KNa2AuO2 (Pnnm): calculated and measured properties

### Volume
| source | value | notes |
|---|---|---|
| DFT-HSE06 | 18.22 Å³/atom | calculated |
| r²SCAN+rVV10 | 17.46 Å³/atom | calculated |
| MACE-MPA-0 (machine-learned potential) | 18.87 Å³/atom | calculated |
| DFT-PBEsol | 17.91 Å³/atom | calculated |
| WC | 17.87 Å³/atom | calculated |
| N12 | 18.02 Å³/atom | calculated |
| DFT (LDA) | 16.82 Å³/atom | calculated |
| DFT-PBE | 18.86 Å³/atom | calculated |
| DFT-r2SCAN | 17.87 Å³/atom | calculated |
| SevenNet-l3i5 (machine-learned potential) | 18.87 Å³/atom | calculated |
| r²SCAN50+SOC | 17.33 Å³/atom | calculated |
| lab | 18.71 Å³/atom | diffraction |